Computed values

## Fe6Co5Ni [Pmmm], -1.6% uniaxial strain along [010]
GGA-PBE results
lattice parameter a: 2.879 angstrom
lattice constant b: 5.600 angstrom
cell parameter along the c axis: 8.546 angstrom
crystal density: 8.296 g/cc
mean nearest-neighbor separation: 2.458 angstrom
shortest center-to-vertex distance in the Co coordination polyhedron: 2.454 angstrom

## ordered Al0.75Ga0.25N [Pm-3m, No. 221]
r²SCAN+D3(BJ) results
theoretical minimum direct energy gap: 2.564 eV
measured: Al0.75Ga0.25N (alloy, wurtzite, P63mc): band gap 5.25 eV (film, 300 K, deep-UV photoluminescence)

## ordered Hf0.5Ti0.5S2 [P2_1/m, No. 11]
PBEsol+U results
remark: doubtful
harmonic average of the effective mass of holes over crystal directions: 0.680 m_0

## Ga6N5P [Cm, No. 8]
MACE-MPA-0 (machine-learned potential) results
lowest optical phonon frequency at Γ (imaginary shown as negative): 93.93 cm-1

## Mg3Zn2CdO6 [Pm]
r²SCAN results
V/N: 12.5 Å³/atom

## Mo4S5Se3 [P3m1]
optB88-vdW results
remark: doubtful: it includes the strain energy of another functional's geometry
enthalpy of formation: -0.89 eV/atom

## RbMg2AsSe [I-4m2, No. 119]
PBEsol+D3 results
lowest optical phonon frequency at Γ (imaginary shown as negative): 43.23 cm-1

## Mo2Cr2CN3 [P-3m1, No. 164]
r²SCAN results
remark: doubtful: it includes the strain energy of another functional's geometry
enthalpy of formation: -0.41 eV/atom